DFT (PBEsol) predicts that BaSrHfS4 (space group Cmmm) (remark: doubtful) has a hole mass (harmonic mean over directions) of 0.821 m_e.
DFT (PBEsol) predicts that rhombohedral BiAlO3 has a hole mass (harmonic mean over directions) of 1.573 m_e.
DFT (r2SCAN) gives strontium indate (space group Ama2) (under biaxial strain of +0.75% in the (001) plane) a hole mass (harmonic mean over directions) of 1.264 m_e, an energy relative to the unstrained cell of 0.533 meV/atom and a mean in-plane stress, positive in tension of 0.839 GPa.
r2SCAN+D3(BJ)-ATM predicts that Ti4N2O5 (space group I4cm) has a hole mass (harmonic mean over directions) of 0.777 m_e.
DFT (r2SCAN) gives B1 aluminum nitride (uniaxial [001] strain of -0.75%) a hole mass (harmonic mean over directions) of 0.620 m_e, an energy relative to the unstrained cell of 0.607 meV/atom and a uniaxial stress, positive in tension of -2.957 GPa.
r2SCAN+D3(BJ) gives 3R-molybdenum disulfide (+1.5% [1-100]/[0001] shear strain) a hole mass (harmonic mean over directions) of 0.707 m_e, an energy relative to the unstrained cell of 0.235 meV/atom and a shear stress of 0.291 GPa. As measured, unstrained MoS2 (2H, P63/mmc) has a hole mass of 0.8 m_e (in the basal plane, 20 K, ARPES).
TASK gives MgMoN2 (space group P6_3/mmc) (uniaxial strain ∥ [11-20]: +1%, transverse dimensions constant) a hole mass (harmonic mean over directions) of 0.395 m_e.
DFT (PBEsol) predicts that Ba2Lu2O5 (space group Ima2) (remark: doubtful) has a hole mass (harmonic mean over directions) of 0.859 m_e.
DFT (LDA) predicts that carbon monoxide (space group Pnma) (under 0.5 GPa pressure) (remark: doubtful) has a hole mass (harmonic mean over directions) of 4.508 m_e.
EV93 predicts that a 2D slab of yttrium iodide has a hole mass (harmonic mean over directions) of 0.720 m_e.
DFT (PBEsol) gives K2NaAg3C6 (space group C2/m) a hole mass (harmonic mean over directions) of 1.226 m_e.
GLLB-SC predicts that Zn4SSe3 (space group Pmm2) has a hole mass (harmonic mean over directions) of 0.303 m_e.